DFT (LDA) predicts that SrLiSn in P63/mmc (+1% biaxial strain in the (0001) plane) has a volume of 26.5 Å³ per atom.

HSE06@PBE gives a 2D sheet of ordered GaTe₀.₅Se₀.₂₅S₀.₂₅ (uniaxial Δa/a0 = -2%, with a the shortest lattice vector) (remark: doubtful) an ionization potential of 5.72 eV.

HSE06@PBE gives BeZnSnGeP₄ in I4̄ (+1.5% [001]/[110] shear strain) a calculated band gap of 1.72 eV.

Experimentally, NaCoO2 (R-3m) has a = 2.888, c = 15.599 Å (rhombohedral layered, 300 K, hexagonal setting, powder XRD). DFT-PBEsol predicts that O3-NaCoO2 in R-3m has a density of 5.074 g/cm³, a mean distance to the nearest neighbour of 2.025 Å, a lattice constant a of 2.891 Å, a lattice constant c of 15.45 Å and a mean distance from the Co site to its 6 nearest neighbours of 1.926 Å.

Measurements on unstrained ZrTiO4 (orthorhombic, Pbcn) find a density of 5.15 g/cm³ (theoretical density from unit cell). DFT-PBEsol predicts that ZrTiO4 in I-4m2 (+1.2% uniaxial strain along [110]) has a lattice constant a of 3.892 Å, a lattice constant c of 10.09 Å, a density of 4.412 g/cm³, a mean distance to the nearest neighbour of 1.977 Å, a shortest distance from Ti to its first shell of neighbours of 1.959 Å and a longest distance from Ti to its first shell of neighbours of 1.979 Å.

DFT-HSE06 predicts that ordered Sn₀.₅Ge₀.₅O₂ in Cmmm has a calculated smallest direct gap of 2.879 eV.

PBE0@PBE gives ordered Sn₀.₁₂₅Ge₀.₁₂₅Si₀.₇₅ in P4̄2m (pressure: 0.5 GPa) a calculated band gap of 1.25 eV.

DFT-r2SCAN gives AlBNP in P3m1 (-2% biaxial strain in the (0001) plane) a mean electron effective mass of 0.41 electron masses.

DFT-PBEsol gives RuIrNiSi₆ in Imm2 a density of states within about 0.2 eV of the Fermi level of 0.354 states/eV per atom.

DFT-PBEsol predicts that cubic cesium hexafluoroaluminate (under uniaxial strain of +2% in the [111] direction) has an energy relative to the unstrained cell of 0.187 meV/atom and a uniaxial stress, positive in tension of 0.072 GPa.

DFT-PBEsol gives SrHfTa₂O₈ in Cm (under biaxial strain of -0.75% in the (001) plane) a longest distance from O to its first shell of neighbours of 2.098 Å and a strain normal to the (001) plane of 0.006 %.

MACE-MPA-0 (machine-learned potential) gives CsMn₂P₂ in I4/mmm (under biaxial strain of +1.6% in the (001) plane) an energy relative to the unstrained cell of 4.001 meV/atom and a mean in-plane stress, positive in tension of 1.834 GPa.

rVV10 gives MgLi2 in Fd-3m a volume of 19.5 Å³ per atom.

DFT-PBEsol gives Ruddlesden-Popper Sr₂ZrO₄ a hole mass (harmonic mean over directions) of 1.472 m_e.

rSCAN gives CuAu-ordered Ga₀.₅Al₀.₅N a volume of 11.0 Å³ per atom.

DFT-PBEsol gives InPNi₂O₆ in R3 a density of 6.206 g/cm³, a mean distance to the nearest neighbour of 1.824 Å, a lattice constant a of 4.977 Å, a lattice constant c of 13.44 Å and a mean distance from the P site to its 6 nearest neighbours of 1.739 Å.